Task: estimate the optB86b-vdW result for PbSb (space group Fm-3m).
Answer: magnetization M 0.0 μB per atom

Q: What does hybrid DFT (HSE06) give for SeOBrCl<sub>3</sub> (space group P1)?
A: The calculated bandgap energy is 3.3 eV.

Task: estimate the optB86b-vdW result for ruthenium ditelluride (space group Pa-3).
Answer: mass density 8.88 g/cm3 and total DOS at the Fermi energy 0.026 per eV per atom
In the lab, it shows a density of 9.066 g/cm³ (pyrite).

Task: estimate the hybrid DFT (HSE06) result for SnAg<sub>2</sub>Cs<sub>2</sub>Te<sub>4</sub> (space group Ibam).
Answer: calculated bandgap energy 1.6 eV

Task: estimate the DFT (r2SCAN) result for InZn<sub>2</sub>Ir (space group Fm-3m).
Answer: E<sub>form</sub> 0.0 eV per atom

Task: estimate the DFT (r2SCAN) result for IrLiGe (space group Fdd2).
Answer: E<sub>form</sub> -0.4 eV per atom

Task: estimate the r2SCANh result for LaGaTeO6 (space group P312).
Answer: magnetization M 0.0 μB per atom

Q: What does DFT (r2SCAN) give for CuAc<sub>2</sub>O<sub>4</sub> (space group I4/mmm)?
A: The cell volume per atom is 15 Å3/atom.

Q: What does DFT (r2SCAN) give for HfCo4Sn (space group F-43m)?
A: The largest atom-resolved magnetic moment is 1.72 μB, the magnetisation μ<sub>0M</sub> is 0.85 T, the abs(P(E<sub>F</sub>)) is 97 % and the E(lowest non-FM order) − E(FM) is 58 meV per magnetic atom.

Task: estimate the DFT (r2SCAN) result for Mn<sub>6</sub>MgGe<sub>6</sub> (space group Cmmm).
Answer: E<sub>form</sub> -0.1 eV per atom

Task: estimate the r2SCAN+rVV10 result for MnCu<sub>2</sub>Te<sub>2</sub> (space group P-4m2).
Answer: cell volume per atom 23 Å3/atom

Task: estimate the DFT (r2SCAN) result for FeOsSi2 (space group Fm-3m).
Answer: cell volume per atom 12 Å3/atom

Q: What does r2SCAN+rVV10 give for KSr2Mg2P3 (space group R-3m)?
A: The cell volume per atom is 27 Å3/atom.

Task: estimate the DFT (r2SCAN) result for SnHg<sub>2</sub>Se<sub>4</sub> (space group I-4).
Answer: cell volume per atom 29 Å3/atom
As measured, it has a volume of 27.55 Å³/atom (diffraction).

Task: estimate the PBEsol, harmonic result for Ag<sub>5</sub>Pd<sub>2</sub>Nd (space group I4/mmm).
Answer: minimum PBEsol ω<sub>opt</sub> at Γ (< 0 if imaginary) 41 1/cm, highest Γ-point phonon frequency without LO-TO splitting (PBEsol) 176 1/cm, lowest phonon frequency at cell-doubling q-points (PBEsol, negative if imaginary) 22 1/cm, most negative phonon frequency (PBEsol, 0 if no imaginary modes) 0 1/cm, ω<sub>max</sub> (PBEsol phonons) 184 1/cm and average phonon frequency (PBEsol) 115 1/cm

Q: What does r2SCAN+rVV10 give for VO2(OH) (space group P212121)?
A: The E<sub>form</sub> is -2.1 eV per atom.